Calculated properties

ordered Ti0.5Zr0.5O2 [P21, #4] / PBE / formation energy: -3.18 eV/atom [measured: ZrTiO4 (alloy, Pbcn): formation enthalpy = -2024 kJ/mol (298.15 K, oxide-melt solution calorimetry)]
Ga5AsSb4 [Cm], (010) surface, 8.5 Å film / r2SCAN+rVV10 / electron affinity: 3.98 eV
Mo3CP2 [R32, #155], S_C, 1/4 substitution / LDA / density of states within about 0.4 eV of the Fermi level: 0.442 states/eV per atom
tetragonal scheelite BiVO4(001) surface [I41/a, #88], 8.7 Å thick layer / PBE+U (remark: doubtful: it includes the strain energy of another functional's geometry) / surface energy: 0.35 J/m2